Simulation summary

orthorhombic titanium niobium sulfide (TiNbS4) (space group Cmmm, No. 65) by GGA-PBEsol (remark: without LO-TO splitting) => highest phonon wavenumber at q = 0 (without LO–TO splitting) 418 cm^-1
orthorhombic tungsten molybdenum silicide (W2MoSi6) (space group C222, No. 21), (100) plane strained biaxially by +0.8% by MACE-MPA-0 (machine-learned potential) (remark: without LO-TO splitting) => highest phonon wavenumber at q = 0 (without LO–TO splitting) 414 cm^-1
trigonal Ge7Sn (space group P3m1, No. 156), (0001) plane strained biaxially by +1.5% by GGA-PBE (remark: without LO-TO splitting) => highest phonon wavenumber at q = 0 (without LO–TO splitting) 264 cm^-1; vs experimental value: Ge0.875Sn0.125 (alloy, diamond cubic, biaxially strained, Fd-3m): highest zone-centre phonon = 295 cm⁻¹ (film, 125 K, Raman spectroscopy)
CsKClI (space group R3m), +2.25% shear strain between [1-100] and [0001] by GGA-PBE (remark: without LO-TO splitting) => highest phonon wavenumber at q = 0 (without LO–TO splitting) 113 cm^-1